Crystal; Space group; System; Method; Remark; Volume [Å³ per atom]; expt.
Na₂Rh; Fm3̄m, No. 225; under 1 GPa; CHGNet 0.3.0 (machine-learned potential); -; 25.2; -
GeO₄Ti; I4₁/a, No. 88; -; MACE-MPA-0 (machine-learned potential); -; 9.7; -
InBNAs; R3m; -; DFT (LDA); -; 14.0; -
Cd2Be4S3Se3; P3m1; -; HISS+SOC; -; 19.0; -
α-PdTi; -; -; HISS; -; 15.3; PdTi (Pm-3m): volume = 16.08 Å³/atom (diffraction)
AgCaSi₂Zn; I4̄m2, No. 119; biaxially strained by +3% in the (001) plane; DFT (LDA); -; 18.2; -
CaF2-type CrO₂; -; -; DFT-PBEsol; -; 8.4; CrO2 (P42/mnm): volume = 9.50 Å³/atom (diffraction)
antiperovskite HgMn₃N; -; -; DFT-HSE06; not the ground state; 14.7; -
HfInMgZr; P2/m, No. 10; -; DFT-HSE06; -; 21.6; -
CdMgS₃Zn; R3m, No. 160; uniaxially strained by -1% along [112̄0]; DFT-PBEsol; -; 22.0; -
CrIr₆Mo₂Zn₃; Cmmm, No. 65; -; MACE-MPA-0 (machine-learned potential); -; 14.3; -
CsRbCa2Sb2; P4mm; -; DFT (LDA); -; 38.7; -
GaIn3N4; Pmn21; -; BEEF-vdW; -; 15.1; -
VGe2; I4/mmm; -; DFT-PBEsol; -; 14.3; -
SnGeSiO6; P312; -; r²SCAN+D3(BJ)-ATM; -; 9.5; -
Mg4ZnCdSe6; C2/m; -; WC; -; 20.7; -